Calculated properties

Bi2TeCl [R-3m, #166], temperature: 300, doping: 20 by r2SCAN -> conductivity mass with 10²⁰ electrons per cm³ at 300 K 0.24 mₑ, complexity factor with 10²⁰ electrons per cm³ at 300 K 5.0, conductivity mass with 10²⁰ holes per cm³ at 300 K 0.88 mₑ, complexity factor with 10²⁰ holes per cm³ at 300 K 4.2
Be2Sc3Si2As [R-3m, #166] by r2SCAN -> phonon-limited resistivity at 300 K 18 μΩ cm
Ca4Ga3Si5 [P-6m2] by r2SCAN, from the optical spectrum -> plasma energy of the free electrons 4.36 eV
Cu3Na3P2 [R-3m, #166] by PBEsol (remark: without LO-TO splitting) -> highest zone-center phonon 397 cm⁻¹
Sr2TlN [Cmcm] by r2SCAN+rVV10 -> volume 26 Å³ per atom
MgTm2Ge2 [P4/mbm, #127] by r2SCAN -> density 7.92 g/cm³, states at Fermi level 0.23 per eV per atom
TlLi [Pm-3m, #221] by phonons alone in PBEsol, at 300 K -> mean free path of electrons at 300 K 8.4 nm
paraelectric SbSI by r2SCAN, of the electrons alone -> refractive index 3.009, birefringence 0.952; vs expt.: SbSI (phase not stated): refractive index 2.7 (single crystal, least principal value, typical value)
fcc Ga, NM calculation by r2SCAN -> density 6.49 g/cm³, cohesive energy 2.70 eV/atom, states at Fermi level 0.40 per eV per atom; vs expt.: Ga (Cmce): cohesive energy 272 kJ/mol (sublimation enthalpy at 298 K); Ga (orthorhombic, Cmce): density 5.904 g/cm³ (302.8 K, solid)
AlIr [P213, #198] by the learned potential PET-MAD, at its own relaxed structure and not DFT's -> volume in a learned potential, at its own relaxed structure 14.12 Å³ per atom, formation energy in a learned potential, at its own relaxed structures -0.822 eV per atom, energy above rivals in a learned potential, at its own relaxed structures 223 meV per atom; vs expt.: AlIr (Pm-3m): formation enthalpy -185.5 kJ/mol (powder, direct synthesis calorimetry)
Be2TcSc [Fm-3m, #225] by r2SCAN -> magnetic moment 0.0 μB per atom
marcasite-type OsP2 [Pnnm, #58] by r2SCAN (remark: without LO-TO splitting) -> highest zone-center phonon 538 cm⁻¹
In2Sc3Se4 [P-3m1, #164] by r2SCAN+rVV10 -> density 5.32 g/cm³, energy above competing phases 141 meV/atom, cohesive energy 4.59 eV/atom, states at Fermi level 0.40 per eV per atom
CdAu2 [Immm, #71] by r2SCAN -> resistivity at 300 K of a square wire 8 nm wide in r2SCAN 15.3 μΩ cm
NiSr7Ge [P-6m2, #187] by r2SCAN -> volume 45 Å³ per atom
ThCr2Si2-type Rh2SrAs2 by r2SCAN -> volume 20 Å³ per atom